compound & space group & system & observed & method & remark & volume [Å³ per atom] \\
\hline
MnO$_7$Sb$_2$Zn & C2, no. 5 & uniaxial [010] strain of -0.8% & - & DFT-r2SCAN & - & 14 \\
In2Ga2Al3P7 & I-4m2 & -3% uniaxial strain along [001] & - & DFT-PBEsol & - & 21 \\
In3GaP3As & R3m & +2% biaxial strain in the (0001) plane & - & DFT-PBE & - & 27 \\
Ta3V3C2N & P3 & - & - & DFT-PBEsol & - & 12 \\
HgS$_2$Zn & Cm, no. 8 & uniaxial [010] strain of -1.5% & - & Stillinger-Weber (force field) & - & 22 \\
Ge$_2$HfO$_8$Si & Cmmm, no. 65 & - & - & DFT-PBEsol & - & 10 \\
MoSe$_4$W & P-3m1, no. 164 & pressurized to 3 GPa & - & rev-vdW-DF2 & - & 19 \\
BiGeSbSe$_4$ & I-4m2, no. 119 & - & - & DFT-PBEsol & - & 26 \\
AlAs$_2$Ga$_2$Sb & Imm2, no. 44 & - & - & DFT-PBEsol & - & 25 \\
AlGaO$_3$ & R3c, no. 161 & - & - & DFT-PBE & - & 9 \\
2H-GeSi & - & uniaxial [1-100] strain of -2.25% & - & DFT-r2SCAN & - & 21 \\
bcc Cs & - & - & volume 110.45 Å³/atom (5 K, diffraction) & DFT-r2SCAN & - & 123 \\
NiPd & R-3m, no. 166 & (0001)-plane biaxial strain: -1% & - & MACE-MPA-0 (machine-learned potential) & - & 13 \\
O$_2$Si & Cc, no. 9 & uniaxial [010] strain of -2.4% & unstrained O2Si (Cc): volume 14.74 Å³/atom (diffraction) & DFT-r2SCAN & - & 15 \\
BiNaS$_2$ & P4/mmm, no. 123 & - & - & PBE+D3(BJ) & - & 23 \\
InSb & - & - & volume 33.85 Å³/atom (diffraction) & DFT-r2SCAN & - & 35 \\
LiInCo2O4 & C2/m & - & - & DFT-PBEsol & - & 10 \\
AlAsBSb & Pmm2, no. 25 & - & - & DFT-PBE & - & 21 \\
Cd$_6$Se$_5$Te & R3, no. 146 & uniaxial [0001] strain of -2% & - & MACE-MPA-0 (machine-learned potential) & - & 31 \\
Si$_4$Ti$_3$V & Pmmm, no. 47 & - & - & PET-OMAD-S (machine-learned potential) & - & 14 \\
Ge$_2$PbSi & Pm, no. 6 & P1 ordering, 67% unlike pairs & - & DFT-r2SCAN & - & 26 \\
Al$_2$CoNi & P4/mmm, no. 123 & - & - & AM05 & - & 11 \\
Br$_6$Cs$_2$HgIn & P4/mmm, no. 123 & - & - & DFT-PBEsol & - & 35 \\
CGeSi$_4$Sn$_2$ & Cm, no. 8 & (001)-plane biaxial strain: +0.75% & - & DFT (LDA) & - & 20 \\
PtPdSi2 & Pmn21 & - & - & MACE-MPA-0 (machine-learned potential) & - & 15 \\
rock-salt MgSe & - & (111)-plane biaxial strain: +2.4% & - & MACE-MPA-0 (machine-learned potential) & - & 22 \\
LuPtSn & P-62m, no. 189 & (0001)-plane biaxial strain: +1% & - & DFT-r2SCAN & - & 21 \\
alpha-LiAlO2 & R-3m & -0.75% biaxial strain in the (0001) plane & unstrained LiAlO2 (P41212): volume 10.52 Å³/atom (diffraction) & rigid-ion Morse (force field) & - & 8 \\
InSe & Pnnm, no. 58 & starting from the P21/c structure & - & MACE-MPA-0 (machine-learned potential) & doubtful: it relaxed to a cell whose proportions differ from the given one's by over 8% & 29 \\
HfCoNiSi2 & Cmme & - & - & DFT-PBEsol & - & 13 \\
Al$_4$InN$_5$ & R-3m, no. 166 & (0001)-plane biaxial strain: -2.25% & - & DFT-PBEsol & - & 9 \\
B$_2$Mn & P6/mmm, no. 191 & pressurized to 10 GPa & B2Mn (P6/mmm) at ambient pressure: volume 7.92 Å³/atom (diffraction) & PET-OMat-S (machine-learned potential) & - & 7 \\